Benchmark for FeS (P4/nmm)

Lattice constant c. Calculations give 4.973 Å with rev-vdW-DF2, 4.98 Å with r2SCAN+D3(BJ) and 4.863 Å with PBE+D3(BJ). In the lab it is 5.033 Å (diffraction) and 5.043 Å (tetragonal PbO-type, single crystal, X-ray diffraction).

Density. Calculations give 4.638 g/cm³ with r2SCAN+D3(BJ), 4.603 g/cm³ with rev-vdW-DF2, 4.57 g/cm³ with DFT-PBEsol and 4.72 g/cm³ with PBE+D3(BJ). Measurements give 4.3 g/cm³ (mackinawite, natural mineral, minor Ni, calculated from X-ray cell).

Lattice constant a. Calculations give 3.567 Å with PBE+D3(BJ), 3.552 Å with r2SCAN+D3(BJ) and 3.571 Å with rev-vdW-DF2. Experiment gives 3.674 Å (tetragonal), 3.676 Å (mackinawite, Fe-rich Fe1+xS, x = 0.01-0.08), 3.675 Å (mackinawite) and 3.679 Å (tetragonal P4/nmm, single crystal, 300 K, X-ray diffraction).